triclinic CoRb4O3 (P-1); r²SCAN; largest spin moment on one atom 2.480 μB
rhombohedral V3NaK2F12 (R-3m); r²SCAN; largest spin moment on one atom 1.890 μB
La2NiAlO6 (P4/mmm); GGA-PBEsol (remark: doubtful); largest spin moment on one atom 0.299 μB
Li2MnAlF7 (Imma); PBE+U; largest spin moment on one atom 4.680 μB
monoclinic Ti3FeNaO8 (Cm); r²SCAN; largest spin moment on one atom 4.050 μB
rhombohedral CoScBa3O6 (R-3c); PBE+U; largest spin moment on one atom 0.000 μB
tetragonal FeRuSr2O6 (P4/mmm); HSEsol; largest spin moment on one atom 3.963 μB
Mg3Mn2O6 (R-3c); PBE+U; largest spin moment on one atom 4.530 μB
orthorhombic CoZnF4 (Cmmm); GGA-PBEsol; largest spin moment on one atom 2.617 μB
CdCl2-type nickel chloride; r²SCAN; largest spin moment on one atom 1.562 μB; vs experimental value: ordered moment = 2.11 μB (CdCl2 type, for Ni)
orthorhombic VLa4LiO8 (Cmmm); PBE+U; largest spin moment on one atom 1.790 μB
rhombohedral SbInNi2O6 (R3), +3% biaxial strain in the (0001) plane, other dimensions held; GGA-PBE; largest spin moment on one atom 1.469 μB; vs experimental value: unstrained SbInNi2O6 (trigonal corundum-related Ni3TeO6 type, R3): ordered moment = 1.89 μB (for Ni, 1.7 K, neutron powder diffraction)
Mn3AgN (P-4m2); HSE; largest spin moment on one atom 3.990 μB; vs experimental value: Mn3AgN (Pm-3m): ordered moment = 3.1 μB (for Mn)
rhombohedral TiFe2BaO6 (R3); PBE+U; largest spin moment on one atom 4.096 μB
orthorhombic VFeKF6 (Imma); PBE+U; largest spin moment on one atom 3.780 μB
orthorhombic TiVAgO4 (Cmcm); r²SCAN; largest spin moment on one atom 1.700 μB
BaFe2P2I2 (Immm), +1% uniaxial strain along [100], other dimensions held; GGA-PBEsol; largest spin moment on one atom 1.216 μB; energy relative to the unstrained cell 0.640 meV/atom; uniaxial stress, positive in tension 0.774 GPa
monoclinic IrRuNa4O6 (C2), +1% uniaxial strain along [100]; HSE06@PBE; largest spin moment on one atom 1.524 μB
tetragonal ZnCdEu2 (P4/mmm), at 2 GPa; GGA-PBEsol; largest spin moment on one atom 6.552 μB
eskolaite (chromia); BLYP; largest spin moment on one atom 2.676 μB; vs experimental value: ordered moment = 2.8 μB (corundum, for Cr, neutron diffraction)
orthorhombic lithium copper vanadate (Imma), -4.5% biaxial strain in the (010) plane; DFT-LDA (remark: doubtful: the cell isn't fully relaxed); largest spin moment on one atom 0.001 μB; energy relative to the unstrained cell 24.53 meV/atom; mean in-plane stress, positive in tension -10.20 GPa; vs experimental value: unstrained LiCuVO4 (orthorhombically distorted inverse spinel, Imma): ordered moment = 0.31 μB (single crystal, for Cu, elastic neutron diffraction)
Hf2TiVO8 (Cm), +2% biaxial strain in the (100) plane; GGA-PBE; largest spin moment on one atom 1.051 μB
VZrSe2Te2, 2D sheet; GGA-PBE (remark: doubtful); largest spin moment on one atom 1.189 μB
Cs2KCoF5 (P4/mbm); PBE+U; largest spin moment on one atom 2.730 μB